DFT results

Compound	Symmetry	Functional	Remark	Result	expt.
orthorhombic cupric fluoride	Pbcn, orthorhombic	r²SCAN+U	-	calculated min. direct gap 3.09 eV	-
NaAg2AsO4	I-42m	HSE06	-	calculated min. direct gap 2.29 eV; calculated band gap with SOC 2.16 eV	-
rhombohedral Pt2FrS3	R-3m, rhombohedral	HSE06	-	calculated min. direct gap 2.21 eV; calculated band gap with SOC 2.09 eV; calculated lowest direct bandgap including spin-orbit interaction 2.09 eV	-
tetragonal In3Cs2	I4/mmm, tetragonal	HSE06	-	calculated min. direct gap 0.18 eV; calculated band gap with SOC 0.17 eV; calculated lowest direct bandgap including spin-orbit interaction 0.17 eV	-
CdGaAsS	R3m	r²SCAN	-	calculated min. direct gap 1.00 eV	-
rhombohedral Sc3Na3GeO8	R-3m, rhombohedral	HSE06	-	calculated min. direct gap 4.69 eV; calculated band gap with SOC 4.67 eV	-
Rb3La2PrTe6	C2/m	HSE06	4f levels left out	calculated min. direct gap 2.55 eV	-
monoclinic BiPb2LiSe4	P2/m, monoclinic	HSE06	-	calculated min. direct gap 0.38 eV; calculated band gap with SOC 0.12 eV; calculated lowest direct bandgap including spin-orbit interaction 0.51 eV	-
trigonal Mn2SrK3Cl9	P-3m1, trigonal	HSE06	-	calculated min. direct gap 5.43 eV	-
PbBeF4	I41/amd	HSE06	-	calculated min. direct gap 7.25 eV; calculated band gap with SOC 6.42 eV; calculated lowest direct bandgap including spin-orbit interaction 6.57 eV	-
Ca(ClO2)2	Ccce	HSE06	-	calculated min. direct gap 4.34 eV; calculated band gap with SOC 4.23 eV	-
monoclinic sodium antimony disulfide	C2/m, monoclinic	HSE06	-	calculated min. direct gap 0.87 eV; calculated band gap with SOC 0.85 eV; calculated lowest direct bandgap including spin-orbit interaction 0.85 eV	NaSbS2 (C2/c): optical gap = 1.73 eV (at room temperature, by diffuse reflectance, on a powder); NaSbS2 (alloy, Fm-3m): smallest direct gap = 2.0 eV (film, optical absorption)
RbLiPbCl4	P21/m	HSE06	-	calculated min. direct gap 5.06 eV; calculated band gap with SOC 4.38 eV; calculated lowest direct bandgap including spin-orbit interaction 4.43 eV	-
monoclinic Ba(C2H2O4)(C2O4)·2H2O	C2/c, monoclinic	HSE06	-	calculated min. direct gap 5.12 eV; calculated band gap with SOC 5.08 eV	-
cubic potassium hexabromotellurate	-	r²SCAN+rVV10	-	calculated min. direct gap 2.31 eV; calculated band gap with SOC 1.89 eV	K2TeBr6 (P21/c): optical gap = 2.17 eV (optical)
triclinic C12H2AgBr2N4	P-1, triclinic	HSE06	-	calculated min. direct gap 0.66 eV; calculated band gap with SOC 0.55 eV	-
rhombohedral LaH2Br	R-3m, rhombohedral	HSE06	-	calculated min. direct gap 3.50 eV; calculated band gap with SOC 3.16 eV	-
GaAl2VO6	R3	HSE06	-	calculated min. direct gap 3.38 eV	-
SrGdAuTe3	Cmcm	r²SCAN+rVV10	-	calculated min. direct gap 1.04 eV; calculated band gap with SOC 0.67 eV	-
tetragonal PtCs2I2Br4	I4/mmm, tetragonal	HSE06	-	calculated min. direct gap 1.59 eV; calculated band gap with SOC 1.24 eV; calculated lowest direct bandgap including spin-orbit interaction 1.59 eV	-
monoclinic V2Tm5O12	C2/m, monoclinic	HSE06	4f levels left out	calculated min. direct gap 1.97 eV	-
Cs4PaSe4	I-42m	HSE06	-	calculated min. direct gap 2.79 eV	-
monoclinic CmI2Br	C2/m, monoclinic	HSE06	-	calculated min. direct gap 3.86 eV; calculated band gap with SOC 3.44 eV	-
orthorhombic C3H10N2O5	Pna21, orthorhombic	HSE06	-	calculated min. direct gap 5.83 eV; calculated band gap with SOC 5.82 eV	-